compound; space group; method; remark; highest Γ-point phonon frequency [cm^-1]; experimental value
KI; P63/mmc; GGA-PBE; without LO-TO splitting; 133; KI (Fm-3m): highest zone-centre phonon = 101 cm⁻¹ (film, far-infrared transmission)